Simulation summary

Within rVV10, C$_6$H$_8$Cl$_2$N$_2$Ni (P2/c) (at a pressure of 4.5 GPa) is found to have a calculated lowest direct bandgap of 0.572 eV.
In the lab, Ni2La3O7 (Cmcm) shows an ordered moment of 0.66 μB (powder, for Ni, 4 K, muon spin rotation). Within r2SCAN meta-GGA, Ni$_2$La$_3$O$_7$ (I4/mmm) is found to have a DOS near E$_F$ (about ±0.4 eV) of 0.098 states/eV per atom, a spin polarization near the Fermi level of 97.70 % and a highest spin magnetic moment among all atomic sites of 1.342 Bohr magnetons.
CF$_4$ phase II (at a pressure of 1 GPa) was studied in DD-PBE0, where its calculated lowest direct bandgap equals 17.28 eV.
Within DFT (PBEsol), ZnNi$_4$Pt (Cmmm) ((001)-layered antiferromagnetic order) is found to have an energy with respect to the ferromagnetically initialized state of 14.09 meV per Ni atom.
Within AK13, Pb$_3$MgS$_4$ (C2/m) (under biaxial strain of +2% in the (001) plane, other dimensions fixed) is found to have a m$_e$* of 0.42 m₀.
Ga$_2$In$_5$As$_2$Sb$_5$ (R3m) (at a pressure of 1 GPa) was studied in r2SCAN meta-GGA, where its a-axis lattice constant equals 4.433 Å, its cell length c equals 76.21 Å, its density equals 5.655 g/cc, its average nearest-neighbor distance equals 2.667 Å, its shortest In–neighbor distance in the first coordination shell equals 2.628 Å and its longest center-to-vertex distance in the In coordination polyhedron equals 2.830 Å.
IrRu$_5$W$_2$ (Amm2) was studied in HSEsol+SOC, where its calculated band gap equals 0.00 eV.
Within DFT (PBEsol), CmPt$_2$ (Fd-3m) (at a pressure of 12 GPa) is found to have a volume per atom of 17.5 Å3/atom.